SiH (P-3m1): calculated and measured properties

### Volume
| source | value | notes |
|---|---|---|
| rev-vdW-DF2 | 16.15 Å³/atom | calculated |
| GGA-PBE | 19.94 Å³/atom | calculated |
| HSE06+D3 | 15.38 Å³/atom | calculated |
| r2SCAN+rVV10 | 16.04 Å³/atom | calculated |
| PET-MAD-S 1.6+D3(BJ) (machine-learned potential) | 16.57 Å³/atom | calculated |
| LDA | 14.89 Å³/atom | calculated |
| r2SCAN+D3(BJ) | 15.95 Å³/atom | calculated |
| expt. | 17.15 Å³/atom | diffraction |

### Lattice constant c
| source | value | notes |
|---|---|---|
| r2SCAN+D3(BJ) | 4.933 Å | calculated |
| r2SCAN+rVV10 | 4.961 Å | calculated |
| expt. | 5.4 Å | diffraction |

### Lattice constant a
| source | value | notes |
|---|---|---|
| r2SCAN+D3(BJ) | 3.861 Å | calculated |
| r2SCAN+rVV10 | 3.864 Å | calculated |
| expt. | 3.83 Å | diffraction |